DFT results

- Mo17O47 (P2/m, no. 10): MS-B86bl density of states N(E) averaged over approximately E_F ± 0.4 eV 0.209 states/eV per atom
- MnNi5Ga6 (Immm, no. 71), under biaxial strain of +2% in the (001) plane, other dimensions fixed: DFT (r2SCAN) (remark: not the ground state; doubtful: it relaxed to a cell whose proportions differ from the given one's by over 8%) density of states N(E) averaged over approximately E_F ± 0.4 eV 0.459 states/eV per atom, spin polarization around the Fermi energy -13.45 %, max. atomic spin moment m_s 3.639 μ_B, strain energy per atom 9.592 meV atom⁻¹, average in-plane stress (tensile positive) 5.803 GPa
- Hf2Si6C7Ge (R3m): GFN1-xTB (tight binding) density of states N(E) averaged over approximately E_F ± 0.4 eV 0.274 states/eV per atom
- Hf5PbSe8 (C2/m, no. 12), (100)-plane biaxial strain: +2%: r2SCAN+rVV10 density of states N(E) averaged over approximately E_F ± 0.4 eV 0.465 states/eV per atom, strain energy per atom 7.580 meV atom⁻¹, average in-plane stress (tensile positive) 2.500 GPa
- CrPt12Zn3 (P4/mmm, no. 123): hybrid DFT (HSE06) density of states N(E) averaged over approximately E_F ± 0.4 eV 0.598 states/eV per atom, spin polarization around the Fermi energy 4.72 %, max. atomic spin moment m_s 3.108 μ_B
- Cu5O8 (F-43m, no. 216): optB88-vdW density of states N(E) averaged over approximately E_F ± 0.4 eV 0.762 states/eV per atom, spin polarization around the Fermi energy 44.00 %, max. atomic spin moment m_s 0.505 μ_B
- Ni2MnFe (Pmmm, no. 47): vdW-DF-cx (remark: doubtful) density of states N(E) averaged over approximately E_F ± 0.4 eV 0.941 states/eV per atom, spin polarization around the Fermi energy -6.20 %, max. atomic spin moment m_s 2.746 μ_B
- Hf8NiAu3 (P4/mmm, no. 123): DFT (PBEsol) density of states N(E) averaged over approximately E_F ± 0.4 eV 0.546 states/eV per atom
- SnTa2TiO8 (P2/m, no. 10), at 7.5 gigapascals: DFT (PBEsol) density of states N(E) averaged over approximately E_F ± 0.4 eV 0.372 states/eV per atom, spin polarization around the Fermi energy 31.23 %, max. atomic spin moment m_s 0.560 μ_B
- Co4RhNiAl6 (Imm2), +0.5% uniaxial strain along [001]: DFT (r2SCAN) density of states N(E) averaged over approximately E_F ± 0.4 eV 0.345 states/eV per atom, spin polarization around the Fermi energy 37.93 %, max. atomic spin moment m_s 0.705 μ_B
- TiNbNi2Cu (Ama2, no. 40): GAM density of states N(E) averaged over approximately E_F ± 0.4 eV 1.006 states/eV per atom
- rocksalt PbPo: optB86b-vdW+U+SOC density of states N(E) averaged over approximately E_F ± 0.4 eV 0.223 states/eV per atom
- Ru2Ir9Co (P4/mmm, no. 123): LDA (VWN) density of states N(E) averaged over approximately E_F ± 0.4 eV 0.989 states/eV per atom, spin polarization around the Fermi energy -0.20 %
- PtTeSe (P-3m1, no. 164): rVV10 density of states N(E) averaged over approximately E_F ± 0.4 eV 0.387 states/eV per atom, arithmetic mean of the Voigt and Reuss shear moduli 28.07 GPa, isotropic Young's modulus in the Voigt–Reuss–Hill (VRH) scheme 71.90 GPa, elastic stiffness c11 143.4 GPa, elastic stiffness c12 49.79 GPa, elastic stiffness c13 35.55 GPa
- CaYCo (Cmcm, no. 63), spin-polarized, FM: MS0 density of states N(E) averaged over approximately E_F ± 0.4 eV 0.875 states/eV per atom, spin polarization around the Fermi energy -16.32 %, max. atomic spin moment m_s 1.451 μ_B
- 1T'-MoTe2, +3.38% [001]/[010] shear strain: rev-vdW-DF2 density of states N(E) averaged over approximately E_F ± 0.4 eV 0.380 states/eV per atom, strain energy per atom 2.445 meV atom⁻¹, shearing stress 0.891 GPa
- ordered MoTiS1.5Te2.5 (P3m1, no. 156): vdW-DF2 density of states N(E) averaged over approximately E_F ± 0.4 eV 0.490 states/eV per atom
- UPd2Si2 (I4/mmm), +1.2% biaxial strain in the (001) plane: DFT (r2SCAN) density of states N(E) averaged over approximately E_F ± 0.4 eV 0.925 states/eV per atom, max. atomic spin moment m_s 2.464 μ_B, strain energy per atom 2.494 meV atom⁻¹, average in-plane stress (tensile positive) 2.013 GPa [lab value: UPd2Si2 (I4/mmm): ordered moment 2.2 μB (for U, give or take 0.1, at 5 K, by neutron diffraction, on a single crystal)]
- Ti12CO3N2 (Cmm2, no. 35), at 10 gigapascals: DFT (r2SCAN) density of states N(E) averaged over approximately E_F ± 0.4 eV 0.486 states/eV per atom
- Cu3Mo13 (Amm2), +0.75% shear strain between [100] and [001]: DFT (r2SCAN) density of states N(E) averaged over approximately E_F ± 0.4 eV 0.769 states/eV per atom, strain energy per atom 0.270 meV atom⁻¹, shearing stress 0.770 GPa
- NbRu5PtAl5 (I-4m2, no. 119): optB86b-vdW density of states N(E) averaged over approximately E_F ± 0.4 eV 0.421 states/eV per atom
- Ti2FePd9 (P4/mmm, no. 123), +1.5% [001]/[100] shear strain: hybrid DFT (HSE06) density of states N(E) averaged over approximately E_F ± 0.4 eV 0.221 states/eV per atom, spin polarization around the Fermi energy 0.92 %, max. atomic spin moment m_s 3.943 μ_B, strain energy per atom 1.169 meV atom⁻¹, shearing stress 1.704 GPa
- NbS2 (P63/mmc, no. 194), initial structure: P63/mmc: DFT-LDA density of states N(E) averaged over approximately E_F ± 0.4 eV 0.566 states/eV per atom
- HgFe (P4/mmm, no. 123), keeping the PtFe lattice: DFT (PBEsol) density of states N(E) averaged over approximately E_F ± 0.4 eV 1.635 states/eV per atom, max. atomic spin moment m_s 2.059 μ_B, magnetocrystalline anisotropy energy E_MCA (positive favors an easy axis) 0.412 meV atom⁻¹, magnetocrystalline anisotropy constant K (K > 0 for an easy axis) 4.963 MJ/m³
- Cr2Au5Si (Pbam, no. 55): hybrid DFT (HSE06) (remark: not the ground state) density of states N(E) averaged over approximately E_F ± 0.4 eV 0.282 states/eV per atom, spin polarization around the Fermi energy 8.31 %, max. atomic spin moment m_s 3.874 μ_B
- ordered Sr6AgAl0.5In0.5 (Cmmm, no. 65): DFT (r2SCAN) density of states N(E) averaged over approximately E_F ± 0.4 eV 0.901 states/eV per atom
- MnCo3Ga2 (P-3m1, no. 164), at 3 gigapascals: DFT (PBEsol) density of states N(E) averaged over approximately E_F ± 0.4 eV 0.650 states/eV per atom, spin polarization around the Fermi energy 42.57 %, max. atomic spin moment m_s 2.667 μ_B
- Ni9Cd3CN2 (P-3m1, no. 164): hybrid DFT (HSE06) density of states N(E) averaged over approximately E_F ± 0.4 eV 0.407 states/eV per atom
- Ba3NbFe2S9 (P-3m1, no. 164), at 2 gigapascals: OFR2 density of states N(E) averaged over approximately E_F ± 0.4 eV 0.543 states/eV per atom, spin polarization around the Fermi energy -34.48 %, max. atomic spin moment m_s 3.020 μ_B
- ordered In0.625Ga0.375As (C2/m, no. 12), keeping the In5Ga3Sb8 lattice: DFT-LDA density of states N(E) averaged over approximately E_F ± 0.4 eV 0.484 states/eV per atom
- NiPtAl12 (P-1): DFT (r2SCAN) density of states N(E) averaged over approximately E_F ± 0.4 eV 0.326 states/eV per atom
- HfMo6P4 (P-6m2, no. 187): DFT (PBEsol) density of states N(E) averaged over approximately E_F ± 0.4 eV 0.664 states/eV per atom